When a neutral Ga vacancy in Ga2Al2SnO8 [C2/m, monoclinic] (39-atom supercell) is calculated with HSE, the theoretical largest eigenvalue gap in the neighborhood of the Fermi level is 2.098 eV, the theoretical highest occupied to lowest unoccupied eigenvalue gap is 0.920 eV, the total spin magnetic moment of the cell is 3 Bohr magnetons and the largest local spin magnetic moment μ_spin is 0.825 Bohr magnetons.
We ran r²SCAN on Se incorporated on the Sb sublattice in Na2Mg2SbAs [Pmma, orthorhombic] (1/4 substitution) and found that its theoretical largest eigenvalue gap in the neighborhood of the Fermi level is 1.260 eV and its theoretical highest occupied to lowest unoccupied eigenvalue gap is 0.000 eV.
When ilmenite magnesium metastannate is calculated with HSE, the theoretical largest eigenvalue gap in the neighborhood of the Fermi level is 4.532 eV and the theoretical highest occupied to lowest unoccupied eigenvalue gap is 4.532 eV. Measurements on MgSnO3 (phase not stated) find an optical gap of 3.38 eV (film, direct allowed, spray-deposited from 1:1 Mg:Sn solution, annealed at 500 C, Tauc plot).
When In2GaAlN4 [I-4] is calculated with GGA-PBE, the theoretical largest eigenvalue gap in the neighborhood of the Fermi level is 1.153 eV and the theoretical highest occupied to lowest unoccupied eigenvalue gap is 1.153 eV.
When As incorporated on the S sublattice (next to 1 Pt and 2 Sn) in a sheet of SnPt2S6 (1/18 substitution) is calculated with HSE03 (remark: doubtful), the theoretical largest eigenvalue gap in the neighborhood of the Fermi level is 0.881 eV, the theoretical highest occupied to lowest unoccupied eigenvalue gap is 0.458 eV, the total spin magnetic moment of the cell is 1 Bohr magnetons and the largest local spin magnetic moment μ_spin is 0.250 Bohr magnetons.
We ran GGA-PBEsol on a neutral Ga vacancy (site 2 of 5) in ordered GaP0.2As0.8 [Cm, monoclinic] (30-atom supercell) and found that its theoretical largest eigenvalue gap in the neighborhood of the Fermi level is 0.319 eV and its theoretical highest occupied to lowest unoccupied eigenvalue gap is 0.000 eV. Measurements on GaP0.2As0.8 (alloy, F-43m) find a band gap of 1.67 eV (polycrystal, 1e+17 carriers per cm³, 300 K, direct, electroreflectance).
When MgAl15P16 [I-43m, cubic] is calculated with GGA-PBEsol, the theoretical largest eigenvalue gap in the neighborhood of the Fermi level is 1.444 eV and the theoretical highest occupied to lowest unoccupied eigenvalue gap is 0.000 eV.
We ran HSE on Ti substituting for V in K2MnV2O7 [P-421m] (1 in 4) (remark: doubtful) and found that its theoretical largest eigenvalue gap in the neighborhood of the Fermi level is 1.552 eV.
We ran GGA-PBEsol on a neutral Sc vacancy (site 2 of 2) in Sc3InN4 [R-3m] (32-atom cell) and found that its theoretical largest eigenvalue gap in the neighborhood of the Fermi level is 1.025 eV and its theoretical highest occupied to lowest unoccupied eigenvalue gap is 0.000 eV.
When a neutral Ge vacancy in beta-germanium nitride [P6_3/m, hexagonal] (28-atom supercell) is calculated with HSE (remark: doubtful), the theoretical largest eigenvalue gap in the neighborhood of the Fermi level is 1.380 eV.
We ran rev-vdW-DF2 on Sb incorporated on the Te sublattice in 2H-molybdenum ditelluride [P6_3/mmc, hexagonal] (1/16 substitution) and found that its theoretical largest eigenvalue gap in the neighborhood of the Fermi level is 0.488 eV and its theoretical highest occupied to lowest unoccupied eigenvalue gap is 0.000 eV. Measurements on undoped MoTe2 (P63/mmc) find a band gap of 1.0 eV (single crystal, resistivity versus temperature).
We ran GGA-PBEsol on a neutral S interstitial in Mg6S5Se [P3m1] (36-atom cell) and found that its theoretical largest eigenvalue gap in the neighborhood of the Fermi level is 2.229 eV and its theoretical highest occupied to lowest unoccupied eigenvalue gap is 2.229 eV.
When S incorporated on the Se sublattice in Cd2ZnSeTe2 [P3m1, trigonal] (1/4 substitution) is calculated with B3LYP, the theoretical largest eigenvalue gap in the neighborhood of the Fermi level is 1.558 eV and the theoretical highest occupied to lowest unoccupied eigenvalue gap is 1.558 eV.
We ran HSE06@PBE on a neutral Hg-on-Zn antisite in CdHgZnS3 [P3m1] (under +2% of biaxial strain in the (0001) plane (on the ordered crystal's own axes), 24-atom cell) and found that its theoretical largest eigenvalue gap in the neighborhood of the Fermi level is 1.250 eV and its theoretical highest occupied to lowest unoccupied eigenvalue gap is 1.250 eV.
We ran HSE on a neutral Li interstitial in HfZrTiGeO8 [I-4] (24-atom cell) (remark: doubtful: the run may have ended in a false, metastable or unconverged electronic or spin state) and found that its theoretical largest eigenvalue gap in the neighborhood of the Fermi level is 4.670 eV, its theoretical highest occupied to lowest unoccupied eigenvalue gap is 0.000 eV, its total spin magnetic moment of the cell is 0.002 Bohr magnetons and its largest local spin magnetic moment μ_spin is 0.001 Bohr magnetons.
When N substituting for O in ZrO2 [P42/nmc] (1 in 16) is calculated with LDA, the theoretical largest eigenvalue gap in the neighborhood of the Fermi level is 2.614 eV and the theoretical highest occupied to lowest unoccupied eigenvalue gap is 0.110 eV. As measured, undoped ZrO2 (tetragonal, P42/nmc) has a band gap of 5.8 eV.
We ran B3LYP on O incorporated on the N sublattice in Li2MnN2 [P-3m1, trigonal] (1/18 substitution) and found that its theoretical largest eigenvalue gap in the neighborhood of the Fermi level is 1.645 eV, its theoretical highest occupied to lowest unoccupied eigenvalue gap is 0.051 eV, its total spin magnetic moment of the cell is 26 Bohr magnetons and its largest local spin magnetic moment μ_spin is 2.665 Bohr magnetons.
We ran r²SCAN on Sn incorporated on the As sublattice in Al4P2AsSb [Pm, monoclinic] (1/4 substitution) and found that its theoretical largest eigenvalue gap in the neighborhood of the Fermi level is 0.554 eV and its theoretical highest occupied to lowest unoccupied eigenvalue gap is 0.000 eV.
When Cd6SSe5 [R3, rhombohedral] is calculated with r2SCAN+D4, the theoretical largest eigenvalue gap in the neighborhood of the Fermi level is 1.167 eV and the theoretical highest occupied to lowest unoccupied eigenvalue gap is 1.167 eV.
When KH2PO3Te [Cm, monoclinic] is calculated with HSE06@PBE, the theoretical largest eigenvalue gap in the neighborhood of the Fermi level is 4.066 eV and the theoretical highest occupied to lowest unoccupied eigenvalue gap is 4.066 eV.
When a neutral S vacancy (site 1 of 2) in ordered In1.5Ga0.5S3 [R3, rhombohedral] (30-atom supercell) is calculated with HSE, the theoretical largest eigenvalue gap in the neighborhood of the Fermi level is 1.549 eV and the theoretical highest occupied to lowest unoccupied eigenvalue gap is 1.549 eV.
We ran HSE06@PBE on S incorporated on the Se sublattice in antimony selenoiodide [Pnma, orthorhombic] (1/8 substitution) and found that its theoretical largest eigenvalue gap in the neighborhood of the Fermi level is 1.964 eV and its theoretical highest occupied to lowest unoccupied eigenvalue gap is 1.964 eV. In experiments on undoped SbSeI (Pnma), the band gap is 1.7 eV.
When sodium molybdate [I4_1/amd, tetragonal] is calculated with GGA-PBE, the theoretical largest eigenvalue gap in the neighborhood of the Fermi level is 4.337 eV and the theoretical highest occupied to lowest unoccupied eigenvalue gap is 4.337 eV. Measurements on Na2MoO4 (Fd-3m) find an optical gap of 4.57 eV (absorption edge from [F(R)hv]^2 plot, UV-Vis diffuse reflectance).
When a neutral C vacancy (site 2 of 3) in 6H-silicon carbide (48-atom supercell) is calculated with PBE0, the theoretical largest eigenvalue gap in the neighborhood of the Fermi level is 1.072 eV and the theoretical highest occupied to lowest unoccupied eigenvalue gap is 0.814 eV. In the lab, undoped SiC (6H, P63mc) shows a band gap of 2.86 eV (298 K, indirect).
We ran HSE06@PBE on Se incorporated on the F sublattice in L-antimony(III) oxyfluoride (1/8 substitution) and found that its theoretical largest eigenvalue gap in the neighborhood of the Fermi level is 2.521 eV, its theoretical highest occupied to lowest unoccupied eigenvalue gap is 0.996 eV, its total spin magnetic moment of the cell is 1 Bohr magnetons and its largest local spin magnetic moment μ_spin is 0.275 Bohr magnetons.
When Ti4N4SO [Cm, monoclinic] is calculated with r²SCAN, the theoretical largest eigenvalue gap in the neighborhood of the Fermi level is 2.054 eV and the theoretical highest occupied to lowest unoccupied eigenvalue gap is 2.054 eV.
We ran r2SCAN+rVV10 on manganese(II) oxide [R-3m, rhombohedral] and found that its theoretical largest eigenvalue gap in the neighborhood of the Fermi level is 1.681 eV and its theoretical highest occupied to lowest unoccupied eigenvalue gap is 1.681 eV. Experimentally, MnO (Fm-3m) has a band gap of 3.9 eV.
When neutral F in an interstitial position in cubic spinel zinc indate (28-atom supercell) is calculated with GGA-PBEsol (remark: doubtful), the theoretical largest eigenvalue gap in the neighborhood of the Fermi level is 1.030 eV.
We ran vdW-DF on MoSeTe [P6_3mc, hexagonal] and found that its theoretical largest eigenvalue gap in the neighborhood of the Fermi level is 0.703 eV and its theoretical highest occupied to lowest unoccupied eigenvalue gap is 0.703 eV.
We ran r2SCAN+rVV10 on neutral As on the P site (site 3 of 3) in Al6P5As [P-4m2, tetragonal] (48-atom supercell) and found that its theoretical largest eigenvalue gap in the neighborhood of the Fermi level is 1.714 eV and its theoretical highest occupied to lowest unoccupied eigenvalue gap is 1.714 eV.
We ran LDA on Cl incorporated on the S sublattice (next to 3 W) in WMoS2Se2 [R3m, rhombohedral] (1/8 substitution) and found that its theoretical largest eigenvalue gap in the neighborhood of the Fermi level is 0.585 eV and its theoretical highest occupied to lowest unoccupied eigenvalue gap is 0.000 eV. In the lab, WMoS2Se2 (alloy, P63/mmc) shows an optical gap of 1.74 eV (nanostructure, UV-Vis absorbance).
When Cd incorporated on the Bi sublattice (site 2 of 2) in Bi2O2BrCl [Imma, orthorhombic] (1/8 substitution) is calculated with PBE+D3(BJ), the theoretical largest eigenvalue gap in the neighborhood of the Fermi level is 2.528 eV and the theoretical highest occupied to lowest unoccupied eigenvalue gap is 0.000 eV.